Calculated properties

## cubic Hf3InN4 (#221)
r2SCAN results
density of states within about 0.2 eV of the Fermi level: 0.256 states/eV per atom

## rhombohedral SnSiGeC (#160)
LAK results
density of states at the Fermi level: 0.012 states/eV per atom

## Nb2CAs MAX phase (#194), -2.4% biaxial strain parallel to (0001)
r2SCAN results
lattice constant a: 3.265 Å
lattice constant c: 12.15 Å
density: 8.078 g/cm³
mean distance to the nearest neighbour: 2.323 Å
shortest distance from As to its first shell of neighbours: 2.666 Å
longest distance from As to its first shell of neighbours: 2.666 Å
experimental value: unstrained Nb2CAs (P63/mmc): a = 3.322, c = 11.911 Å (293 K, powder XRD), density = 8.05 g/cm³

## rhombohedral Bi2RuFeO6 (#146), -1.2% biaxial strain parallel to (0001)
PBE results
remark: not the ground state
computed band gap: 0.00 eV

## monoclinic GaAlSe3 (#8)
MACE-MPA-0 (machine-learned potential) results
remark: without LO-TO splitting
top optical phonon: 364 cm-1

## tetragonal Cs2Pb2Cl3I3 (#115), at 6 gigapascals
PBE+D3(BJ) results
computed smallest direct gap: 1.199 eV

## monoclinic GeSi5C5Sn (#6)
LDA results
density of states within about 0.4 eV of the Fermi level: 0.113 states/eV per atom

## B1 LiCl
GW (G0W0 from PBE) results
computed band gap: 9.14 eV
experimental value: band gap = 9.5 eV (approximate, exciton absorption not clearly separated, optical absorption)